First-principles data

When Pb$_{4}$MgS$_{3}$Se$_{2}$ (space group I4mm) is calculated with DFT-PBEsol, the volume per atom is 25 Å³/atom. We ran SOGGA on Bi$_{2}$S$_{3}$ (space group P2$_{1}$/m) and found that its volume per atom is 28 Å³/atom. As measured, Bi2S3 (Pnma) has a volume of 25.35 Å³/atom (diffraction).